Computed values

r²SCAN+SOC gives ZnTiIr2 in Fm-3m a volume of 14.1 Å³ per atom.
MACE-MPA-0 (machine-learned potential) predicts that HgMnS2 in P3m1 has a lowest optical phonon at the zone centre (negative if imaginary) of 24.73 cm⁻¹.
DFT (PBE) predicts that Cs2GeCl6 in Fm-3m (-1.5% biaxial strain in the (001) plane) has a volume of 31.6 Å³ per atom. Experimentally, unstrained Cs2GeCl6 (Fm-3m) has a volume of 29.56 Å³/atom (diffraction).
PET-OMAD-S (machine-learned potential) gives TiSO5 in Pnma, orthorhombic (-1.6% biaxial strain in the (001) plane) an energy relative to the unstrained cell of 4.003 meV/atom and a mean in-plane stress, positive in tension of -2.972 GPa.
MACE-MPA-0 (machine-learned potential) gives YGe2TaO8 in I-4m2 a shear modulus (Hill average) of 75.59 GPa, a Young's modulus (Hill average) of 199.7 GPa, an elastic constant C11 of 309.2 GPa, an elastic constant C12 of 74.40 GPa, an elastic constant C13 of 131.6 GPa and an elastic constant C33 of 418.4 GPa.
WC gives Sc3InN4 in Pm-3m, cubic (-0.8% biaxial strain in the (001) plane) a hole mass (harmonic mean over directions) of 0.530 m_e, an energy relative to the unstrained cell of 2.060 meV/atom and a mean in-plane stress, positive in tension of -3.505 GPa.
DFT (PBEsol) predicts that WPt in P4/mmm, tetragonal (-4.5% uniaxial strain along [110]) has a density of states within about 0.2 eV of the Fermi level of 0.688 states/eV per atom, a mean Fermi velocity of 4.765 10⁵ m/s, an energy relative to the unstrained cell of 20.45 meV/atom and a uniaxial stress, positive in tension of -8.960 GPa.
HSE06@PBE gives B2AsSb in R3m a computed smallest direct gap of 1.984 eV.
DFT (PBEsol) predicts that MgZn4O5 in C2/m (+1.5% uniaxial strain along [001]) has a computed band gap of 1.32 eV. Experiment gives Mg0.2Zn0.8O (wurtzite, P63mc) a band gap of 3.58 eV (film, 300 K, UV-Vis transmittance and reflectance).
DFT (PBE) gives TaMo in Pm-3m, cubic (+3.6% shear strain between [001] and [110]) (remark: doubtful) an energy relative to the unstrained cell of 3.331 meV/atom.
DFT (PBE) gives α-hafnium a density of states within about 0.2 eV of the Fermi level of 0.801 states/eV per atom and a mean Fermi velocity of 3.595 10⁵ m/s.
SevenNet-0 (machine-learned potential) gives HfSnO4 in P-4m2, tetragonal a volume of 11.7 Å³ per atom.
rev-vdW-DF2 gives W2SeTe3 in P3m1, trigonal (-4.5% uniaxial strain along [1-100]) a uniaxial stress, positive in tension of -7.199 GPa.
optB88-vdW predicts that Ti2Cr2AlN3 in P63mc, hexagonal (-3% biaxial strain in the (0001) plane) (remark: doubtful: a reported test of magnetic order or of stability may not show what is said of it) has a magnetic moment of 0.43 μB per atom.
DFT (PBEsol) gives Ti4CN3 in C2/m, monoclinic (-0.8% uniaxial strain along [100]) a lattice constant a of 9.840 Å, a lattice constant b of 2.993 Å, a lattice constant c of 5.182 Å, a density of 5.423 g/cm³, a mean distance to the nearest neighbour of 2.102 Å and a shortest distance from C to its first shell of neighbours of 2.099 Å.
MACE-MPA-0 (machine-learned potential) gives RuH3 in R-3c, rhombohedral (at 12 GPa) a volume of 5.4 Å³ per atom.